1. wurtzite cadmium monosulfide, +3% biaxial strain in the (0001) plane: PBE lowest q = 0 optical phonon frequency ν_opt (minus sign if imaginary) 46.20 1/cm
2. Ge5Si (Imm2), -0.75% biaxial strain in the (001) plane: PBEsol lowest q = 0 optical phonon frequency ν_opt (minus sign if imaginary) 75.11 1/cm
3. Li2PbNAs (P4/mmm): MACE-MPA-0 (machine-learned potential) lowest q = 0 optical phonon frequency ν_opt (minus sign if imaginary) -58.07 1/cm
4. MgCdS2 (P3m1), at 4 GPa: LDA lowest q = 0 optical phonon frequency ν_opt (minus sign if imaginary) 50.06 1/cm
5. InAlAsBi (R3m), on the lattice of InAlAsSb: PBE+D3(BJ) lowest q = 0 optical phonon frequency ν_opt (minus sign if imaginary) 30.67 1/cm
6. CdZnAsCl (R3m): PBEsol+D3(BJ) lowest q = 0 optical phonon frequency ν_opt (minus sign if imaginary) -36.38 1/cm
7. AgInAsCl (P3m1), -1% biaxial strain in the (0001) plane: LDA lowest q = 0 optical phonon frequency ν_opt (minus sign if imaginary) 25.82 1/cm
8. Sr3In (Fm-3m): PBE lowest q = 0 optical phonon frequency ν_opt (minus sign if imaginary) 52.55 1/cm
9. Au2ZnGeS4 (I-42m): PET-MAD-S 1.6 (machine-learned potential) lowest q = 0 optical phonon frequency ν_opt (minus sign if imaginary) -58.95 1/cm
10. MnNiSe2 (R-3m): MACE-MPA-0 (machine-learned potential) lowest q = 0 optical phonon frequency ν_opt (minus sign if imaginary) 61.68 1/cm
11. ordered Nb0.5Ta0.5 (P4/mmm), on the lattice of HfTa: PBE lowest q = 0 optical phonon frequency ν_opt (minus sign if imaginary) 97.68 1/cm
12. lead hafnium oxide (P4mm): PBEsol lowest q = 0 optical phonon frequency ν_opt (minus sign if imaginary) -53.45 1/cm
13. WSSe, sheet, +0.8% biaxial strain in its plane: CHGNet 0.3.0 (machine-learned potential) lowest q = 0 optical phonon frequency ν_opt (minus sign if imaginary) 161.6 1/cm
14. K2NaAlF6 (Fm-3m), -1% biaxial strain in the (111) plane: r2SCAN lowest q = 0 optical phonon frequency ν_opt (minus sign if imaginary) 61.55 1/cm, mean electronic dielectric constant ε∞ 1.954, long-wavelength refractive index n∞ averaged over polarisation directions 1.398, Δn (ne − no) 0.000; vs measured: unstrained K2NaAlF6 (Fm-3m): refractive index 1.376 (at 589 nm)
15. ordered In0.5Sc0.5N (P4/mmm), on the lattice of YScN2: LDA lowest q = 0 optical phonon frequency ν_opt (minus sign if imaginary) 91.93 1/cm
16. WReO6, sheet: PET-MAD-S 1.6 (machine-learned potential) lowest q = 0 optical phonon frequency ν_opt (minus sign if imaginary) 54.14 1/cm
17. InGa3TeSe3 (P3m1): MACE-MPA-0+D3(BJ) (machine-learned potential) lowest q = 0 optical phonon frequency ν_opt (minus sign if imaginary) 21.38 1/cm
18. 4H-Ge (P63/mmc), -2% biaxial strain in the (0001) plane: GFN1-xTB (tight binding) lowest q = 0 optical phonon frequency ν_opt (minus sign if imaginary) 39.90 1/cm
19. Nb3VC2 (P3m1), +1.2% shear strain between [0001] and [11-20]: PET-OMat-S (machine-learned potential) lowest q = 0 optical phonon frequency ν_opt (minus sign if imaginary) 53.04 1/cm
20. gamma-titanium monoaluminide (P4/mmm), +1% uniaxial strain along [100]: EAM (force field) lowest q = 0 optical phonon frequency ν_opt (minus sign if imaginary) 272.0 1/cm
21. HfGeO4 (P-4m2): SevenNet-l3i5+D3(BJ) (machine-learned potential) lowest q = 0 optical phonon frequency ν_opt (minus sign if imaginary) -104.1 1/cm
22. Cs2BiVO4 (C2): PET-OMat-S+D3(BJ) (machine-learned potential) lowest q = 0 optical phonon frequency ν_opt (minus sign if imaginary) 50.77 1/cm
23. CsBa2Br5 (I4/mcm): PET-OMAD-S (machine-learned potential) lowest q = 0 optical phonon frequency ν_opt (minus sign if imaginary) 30.05 1/cm
24. InGaSb2 (P3m1), -2% biaxial strain in the (0001) plane: CHGNet 0.3.0 (machine-learned potential) lowest q = 0 optical phonon frequency ν_opt (minus sign if imaginary) 19.16 1/cm